Computed values

formula & space group & case & method & remark & result & experimental value \\
\hline
La (0001) (P6_3/mmc)/BAs (111)A (F-43m), fit 3 & - & - & r2SCAN+rVV10 & - & shortest distance across the interface 2.66 angstrom; interface dipole Δ -1.50 eV & - \\
I4/mmm K2MgH4(001) on Pnma CaSnO3(010) & - & - & r2SCAN+rVV10 with HSE06 band edges & - & barrier height for holes going from the film to the substrate 0.167 eV; barrier height for electrons going from the substrate to the film 0.563 eV & - \\
CdZnTe2 (112) (P-4m2) [zincblende (110)]/ZnTe (110) (F-43m) & - & - & r2SCAN+rVV10 & - & ideal work of separation 0.839 J m-2; shortest distance across the interface 2.62 angstrom; interface dipole Δ -0.0132 eV & - \\
Mn4Fe10AlB4 & P-42m & - & r2SCAN meta-GGA & - & maximum on-site magnetic moment 2.83 μ_B; saturation magnetisation μ_0M_s 2.00 T; abs(P(EF)) 24 %; min(E_non-FM) − EFM 7 meV per magnetic atom & - \\
TmNi2RuBe2 & Cmmm & (041) surface, no spin & r2SCAN meta-GGA & - & electron work function 4.13 eV & - \\
Ni3Be2ZnGe & Cmcm & partner: GaN(10-10) & r2SCAN with HSE06's edges & - & n-type Schottky barrier height on GaN(10−10) (r2SCAN with HSE06 band edges) 1.24 eV; Schottky barrier height for holes φBp at the GaN(10−10) contact, calculated with r2SCAN and HSE06 band-edge positions 1.95 eV & - \\
Nb2B3 (010) (Cmcm)/Ba2SnO4 (001) (I4/mmm) & - & - & r2SCAN+rVV10 & - & shortest distance across the interface 1.87 angstrom; interface dipole Δ 3.30 eV & - \\
MgBr2 (0001) (P-3m1)/MoTe2 (0001) (P6_3/mmc) & - & - & r2SCAN+rVV10 & - & ideal work of separation 0.223 J m-2; shortest distance across the interface 3.77 angstrom; interface dipole Δ -0.112 eV & - \\
I4/mmm La2BiO2(103) on F-43m GaAs(110) & - & - & r2SCAN+rVV10 & this method failed a lab check: work of separation & ideal work of separation 0.739 J m-2 & - \\
TiGe2 (010) (Fddd)/BN (111)B (F-43m) & - & - & r2SCAN+rVV10 & - & shortest distance across the interface 1.95 angstrom; interface dipole Δ -0.233 eV & - \\
InTe (100) (Fm-3m)/GaF3 (11-20) (R-3c) interface & - & - & r2SCAN+rVV10 with HSE06 band edges & this method failed a lab check: a barrier's change between two metals on one substrate & Ec − EF at the interface 0.690 eV; EF − Ev at the interface 7.07 eV & - \\
GaP (110) (F-43m)/GaAs (100) (F-43m), fit 2 & - & - & r2SCAN+rVV10 & - & shortest distance across the interface 2.30 angstrom & - \\
NaI (100) (Fm-3m)/GeSe (100) (Pnma) & - & - & r2SCAN+rVV10 & - & ideal work of separation 0.270 J m-2; shortest distance across the interface 3.43 angstrom; interface dipole Δ -0.194 eV & - \\
Gd3Ga5O12 (110) (Ia-3d)/CuGaSe2 (101) (I-42d) & - & - & r2SCAN+rVV10 & - & ideal work of separation 1.14 J m-2; shortest distance across the interface 1.82 angstrom; interface dipole Δ -1.38 eV & - \\
YMgPt & P-62m & - & r2SCAN meta-GGA & - & shear modulus of elasticity 25 GPa; E 70 GPa & - \\
VW3C4 & P6_3/mmc & - & r2SCAN meta-GGA & - & density 13.47 g/cm³; energy relative to competing phases 55 meV per atom; cohesive energy Ec 7.61 eV atom⁻¹; electronic DOS g(EF) 0.25 per eV per atom & - \\
CaSe (100) (Fm-3m)/Mg2Sn (111) (Fm-3m) & - & - & r2SCAN+rVV10 with HSE06 band edges & - & barrier height for holes going from the film to the substrate -2.49 eV; barrier height for electrons going from the substrate to the film 0.315 eV & - \\
Pnma SrSnO3(010) on P-1 Nb2Se9(001) & - & - & r2SCAN+rVV10 & - & ideal work of separation 0.334 J m-2; shortest distance across the interface 3.26 angstrom; interface dipole Δ -1.14 eV & - \\
PrPt2 (110) (Fd-3m)/AlSb (110) (F-43m) & - & - & r2SCAN+rVV10 & this method failed a lab check: work of separation & ideal work of separation 2.02 J m-2 & - \\
NdCd (110) (Pm-3m)/NaCl (100) (Fm-3m), fit 2 & - & - & r2SCAN+rVV10 & this method failed a lab check: work of separation & ideal work of separation 0.375 J m-2 & - \\
BeGa2GeN4 & Pmn2_1 & - & r2SCAN+rVV10 & - & magnetic moment per atom 0.00 Bohr magnetons per atom & - \\
D022 VAl3 & - & - & r2SCAN meta-GGA & - & E_f -0.34 eV atom⁻¹ & formation enthalpy -111 kJ/mol (at 298 K, by calorimetry) \\
β-In0.25Ga1.75O3/β-Al0.25In0.25Ga1.5O3 interface, (001) orientation, at the in-plane lattice constant of β-Al0.25In0.25Ga1.5O3 & - & - & a dielectric-dependent hybrid + spin-orbit coupling & this method failed a lab check: barrier for holes & barrier height for holes going from the first layer to the second layer -0.0116 eV & - \\
Co2FeAl (110) (Fm-3m)/SiO2 (100) (P4_12_12) interface & - & - & r2SCAN+rVV10 with HSE06 band edges & this method failed a lab check: a barrier's change between two metals on one substrate & Ec − EF at the interface 3.38 eV; EF − Ev at the interface 4.18 eV & - \\